compound & symmetry & case & method & theoretical smallest direct gap [eV] & expt. \\
\hline
SrFI & P4/nmm & - & PBEsol+D3(BJ) & 4.178 & - \\
ordered ZnTe0.25Se0.75 & P-43m & at 8 GPa & r²SCAN+D3(BJ) & 1.870 & - \\
LaLuAl2O6 & R32 & under biaxial strain of +2.4% in the (0001) plane & RPBE & 4.912 & - \\
BVO4 & I-4 & +0.8% uniaxial strain parallel to [110] & GGA-PBEsol & 2.961 & - \\
SnGeSi2O8 & P1 & under biaxial strain of +0.5% in the (001) plane & HSE06@PBE & 4.901 & - \\
paraelectric lithium niobate & - & under biaxial strain of -3% in the (11-20) plane & HSE06@PBE & 4.482 & unstrained LiNbO3 (R3c): smallest direct gap = 3.8 eV (single crystal, optical absorption) \\
hafnium silicate & P63mc & - & PBE0+D3(BJ)-ATM & 7.062 & - \\
ordered Hf0.5Ti0.5O2 & Pc & +3.6% uniaxial strain parallel to [010] & HSE06 & 4.441 & - \\
wurtzite magnesium telluride & - & - & HSE06@PBE & 3.134 & band gap = 3.49 eV (β, wurtzite, direct) \\
barium selenide & Fm-3m & constrained to the BaTe lattice & LDA & 2.394 & unstrained BaSe (NaCl type, Fm-3m): smallest direct gap = 3.66 eV (single crystal, 2 K, direct gap at X point) \\
Li8SiGeO8 & Amm2 & +0.8% uniaxial strain along [010] & HSE06@PBE & 6.441 & - \\
Bi2CdS4 & I-42d & at 8 GPa & LDA & 1.103 & - \\
ordered Ti0.25Zr0.75O2 & I4/mmm & at 6 GPa & HSE06 & 3.397 & - \\
tetragonal germanium dioxide & - & at 7.5 GPa & HSE06 & 3.961 & GeO2 (rutile, P42/mnm) at ambient pressure: band gap = 4.68 eV (10 K, optical absorption) \\
InAlO3 & Imma & - & PBE0@PBE & 4.183 & - \\
indium tantalate & Cmmm & - & PBEsol0 & 4.824 & - \\
Ga2AsBr & R3m & +1% biaxial strain in the (0001) plane, other dimensions held & LDA & 1.353 & - \\
ordered W0.75Mo0.25O3 & I4mm & - & LDA & 0.178 & - \\
Li2TaNbO6 & R3 & +1.5% biaxial strain in the (0001) plane, other dimensions held & HSE06@PBE & 6.009 & - \\
YAl2N3 & P21/m & constrained to the YSc2N3 lattice & GGA-PBEsol & 2.108 & - \\
Mg2CrSO8 & Amm2 & - & SCAN & 2.821 & - \\
TiOF2 & P4/mmm & at 4.5 GPa & GW (G0W0 from LDA) & 4.287 & - \\
InGaAlAs3 & Imm2 & - & r²SCAN & 0.965 & - \\
ordered Ti0.5Zr0.5S2 & P3m1 & -1.5% uniaxial strain parallel to [11-20] & GW (G0W0 from PBE) & 1.433 & - \\